Calculated properties

With r2SCAN meta-GGA, we obtain for oxygen-site hydrogen (HO) (next to 2 Ru) in RuTiSr$_{2}$O$_{6}$ (P4/mmm, #123) (on 1 of 24 sublattice sites) an a-axis lattice constant of 5.576 Å, a c of 3.851 Å, an average bond length at the dopant site (2 nearest neighbors) of 1.850 Å and a relative change in volume per atom of -0.295 %.
Calculations on fluorine-site sulfur (SF) in silver hydrogen fluoride (R-3m, #166) (on 1 of 16 sublattice sites) with DFT (PBE) yield an a-axis lattice constant of 3.823 Å, a c of 14.56 Å, an average distance from the impurity site to its closest neighbour of 1.746 Å and a relative change in volume per atom of 2.456 %.
With DFT (PBE), we obtain for PdCo (R-3m, #166) an a-axis lattice constant of 2.683 Å, a c of 12.87 Å, a D$_{calc}$ of 10.27 g/cm3, a mean nearest-neighbour distance of 2.646 Å and a smallest interatomic separation of 2.646 Å.
With DFT (PBE), we obtain for NiPtSi$_{2}$ (Pmc2$_{1}$, #26) an a-axis lattice constant of 3.472 Å, a cell length b of 5.862 Å, a c of 5.410 Å, a D$_{calc}$ of 9.349 g/cm3, a mean nearest-neighbour distance of 2.339 Å and a smallest interatomic separation of 2.318 Å.
Calculations on Hf4SSe7 (P1) with PBE+D3(BJ) yield an a-axis lattice constant of 3.707 Å, a cell length b of 6.418 Å and a c of 12.64 Å.
Calculations on In substituting for Ir in IrO2 (Pa-3) (1 in 8) with r2SCAN meta-GGA yield an a-axis lattice constant of 4.922 Å, an average bond length at the dopant site (6 nearest neighbors) of 2.134 Å and a relative change in volume per atom of 2.547 %.
Calculations on silicon-site arsenic (AsSi) in orthorhombic nickel monosilicide (Pnma, #62) (12.5% As-doped) with DFT (PBEsol) yield an a-axis lattice constant of 5.128 Å, a cell length b of 3.381 Å, a c of 5.555 Å, an average bond length at the dopant site (8 nearest neighbors) of 2.461 Å and a relative change in volume per atom of 1.966 %.
Calculations on Sb substituting for Si in Ni3Si (P4/mmm) (under +2% of biaxial strain in the (001) plane, 12.5% Sb) with DFT (PBEsol) yield an a-axis lattice constant of 3.530 Å, a c of 3.449 Å, an average bond length at the dopant site (12 nearest neighbors) of 2.551 Å and a relative change in volume per atom of 1.800 %.
Calculations on As substituting for Se (next to 3 W) in MoWTe2Se2 (P3m1) (12.5% As) with rev-vdW-DF2 yield an a-axis lattice constant of 3.432 Å, a c of 13.30 Å, an average bond length at the dopant site (3 nearest neighbors) of 2.548 Å and a relative change in volume per atom of -0.928 %.
With DFT (PBE), we obtain for WC-type zirconium monosulfide an a-axis lattice constant of 3.454 Å, a c of 3.462 Å, a D$_{calc}$ of 5.723 g/cm3, a mean nearest-neighbour distance of 2.641 Å and a mean bond length at the S site for 6-fold coordination of 2.641 Å. Measurements on it find a = 3.446, c = 3.445 Å (powder).
Calculations on TaNbV2O10 (P4) with DFT (PBEsol) yield an a-axis lattice constant of 6.793 Å and a c of 4.002 Å.
With r2SCAN meta-GGA, we obtain for tin-site carbon (CSn) (site 5 of 5) in ordered Sn$_{0.625}$Si$_{0.375}$ (Cm, #8) (20% C-doped) an a-axis lattice constant of 15.17 Å, a cell length b of 4.072 Å, a c of 7.064 Å, an average bond length at the dopant site (4 nearest neighbors) of 2.326 Å and a relative change in volume per atom of -16.70 %.
With r2SCAN meta-GGA, we obtain for tin-site antimony (SbSn) (site 3 of 4) in Sn$_{4}$AgAuPd$_{4}$ (Pm, #6) (12.5% Sb-doped) an a-axis lattice constant of 5.661 Å, a cell length b of 4.487 Å, a c of 7.732 Å, an average bond length at the dopant site (8 nearest neighbors) of 2.920 Å and a relative change in volume per atom of 0.495 %.
Calculations on tungsten-site tantalum (TaW) in ordered W$_{0.5}$Mo$_{0.5}$O$_{3}$ (P4mm, #99) (on 1 of 4 sublattice sites) with DFT (PBEsol) yield an a-axis lattice constant of 5.316 Å, a c of 3.978 Å, an average bond length at the dopant site (5 nearest neighbors) of 1.932 Å and a relative change in volume per atom of 0.880 %.
Calculations on germanium-site aluminum (AlGe) (next to 1 Ge and 3 Si) in GeSi$_{2}$ (P-1, #2) (on 1 of 8 sublattice sites) with r2SCAN meta-GGA yield an a-axis lattice constant of 3.893 Å, a cell length b of 6.767 Å, a c of 10.34 Å, an average bond length at the dopant site (4 nearest neighbors) of 2.429 Å and a relative change in volume per atom of 0.633 %.
Calculations on Mg (Fm-3m) with DFT (PBE) yield an a-axis lattice constant of 4.517 Å, a D$_{calc}$ of 1.752 g/cm3, a mean nearest-neighbour distance of 3.194 Å and a smallest interatomic separation of 3.194 Å. Experiment gives Mg (HCP, P63/mmc) a density of 1.74 g/cm³ (298 K).
With DFT (PBE), we obtain for tantalum-site hafnium (HfTa) (8-fold site) in Ru$_{5}$Ta$_{3}$B$_{2}$ (P4/mbm, #127) (on 1 of 12 sublattice sites) an a-axis lattice constant of 9.440 Å, a c of 3.025 Å, an average bond length at the dopant site (8 nearest neighbors) of 2.671 Å and a relative change in volume per atom of 0.390 %.
Calculations on nitrogen-site oxygen (ON) (next to 3 Hf and 3 Nb) in CrNbHfN$_{3}$ (P3m1, #156) (on 1 of 12 sublattice sites) with DFT (PBE) (remark: doubtful: the cells may differ in a second way, such as a distortion that only some of them made, so their differences needn't come from the stated change) yield an a-axis lattice constant of 3.130 Å, a c of 7.453 Å, an average bond length at the dopant site (6 nearest neighbors) of 2.339 Å and a relative change in volume per atom of -0.648 %.
With DFT (PBE), we obtain for ordered Sn$_{0.25}$Si$_{0.75}$ (P-4m2, #115) an a-axis lattice constant of 4.061 Å and a c of 5.792 Å.
With DFT (PBEsol), we obtain for copper-site iron (FeCu) (site 1 of 5) in ZnCu$_{7}$ (P2/m, #10) (on 1 of 28 sublattice sites) an a-axis lattice constant of 4.387 Å, a cell length b of 2.546 Å, a c of 8.408 Å, an average bond length at the dopant site (12 nearest neighbors) of 2.541 Å and a relative change in volume per atom of -0.002 %.
Calculations on Sb substituting for Ge (6-fold site) in Ge3Si3N8 (R-3m) (1 in 6) with DFT (PBEsol) yield an a-axis lattice constant of 5.668 Å, a c of 14.25 Å, an average bond length at the dopant site (6 nearest neighbors) of 2.083 Å and a relative change in volume per atom of 3.999 %.
Calculations on calcite-type sodium nitrate with DFT (PBE) yield an a-axis lattice constant of 5.164 Å and a c of 17.02 Å. Measurements on it find a = 5.07, c = 16.829 Å (soda niter (calcite type), 298 K, X-ray diffraction).
With DFT (PBEsol), we obtain for bct Sn (I4/mmm) an a-axis lattice constant of 3.965 Å and a c of 3.349 Å. When Sn (I4/mmm) is measured, a = 3.182, c = 5.831 Å (diffraction).
With DFT (PBE), we obtain for HgTe (F-43m) an a-axis lattice constant of 6.656 Å. Experimentally, it has a = 6.46 Å (sphalerite, 298 K).
Calculations on phosphorus-site selenium (SeP) in Ti$_{2}$NP (R-3m, #166) (14.3% Se-doped) with DFT (PBE) yield an a-axis lattice constant of 3.192 Å, a c of 17.02 Å, an average bond length at the dopant site (6 nearest neighbors) of 2.607 Å and a relative change in volume per atom of 1.143 %.
With DFT (PBEsol), we obtain for silicon-site aluminum (AlSi) (site 1 of 2) in hR6-calcium disilicide (on 1 of 16 sublattice sites) an a-axis lattice constant of 3.883 Å, a c of 29.80 Å, an average bond length at the dopant site (3 nearest neighbors) of 2.400 Å and a relative change in volume per atom of 1.379 %.
Calculations on Ti (P6/mmm) with DFT-LDA yield an a-axis lattice constant of 4.452 Å and a c of 2.769 Å. When it is measured, a = 4.625, c = 2.813 Å (ω, hexagonal, 298 K).
Calculations on nitrogen-site fluorine (FN) (site 2 of 4) in ordered W$_{0.5}$Mo$_{0.5}$N (P3m1, #156) (on 1 of 16 sublattice sites) with DFT (PBE) yield an a-axis lattice constant of 2.877 Å, a c of 11.59 Å, an average bond length at the dopant site (6 nearest neighbors) of 2.389 Å and a relative change in volume per atom of 1.971 %.
With r2SCAN+D3(BJ), we obtain for ordered W$_{0.75}$Mo$_{0.25}$Te$_{2}$ (Pmm2, #25) an a-axis lattice constant of 3.537 Å, a cell length b of 14.12 Å and a c of 6.126 Å.
With DFT (PBEsol), we obtain for ordered Al$_{0.25}$In$_{0.75}$N (P-43m, #215) an a-axis lattice constant of 4.828 Å, a D$_{calc}$ of 6.306 g/cm3, a mean nearest-neighbour distance of 2.007 Å and a mean bond length at the In site for 4-fold coordination of 2.154 Å.
With DFT (PBE), we obtain for silicon-site gallium (GaSi) in NbSiC$_{2}$ (P6$_{3}$mc, #186) (on 1 of 8 sublattice sites) an a-axis lattice constant of 3.234 Å, a c of 11.08 Å and a relative change in volume per atom of 1.167 %.
With DFT (PBE), we obtain for W$_{2}$NbSi$_{6}$ (C2/m, #12) an a-axis lattice constant of 12.16 Å, a cell length b of 4.587 Å, a c of 4.602 Å, a D$_{calc}$ of 8.293 g/cm3, a mean nearest-neighbour distance of 2.643 Å and a conventional unit-cell parameter β of 101.1 °.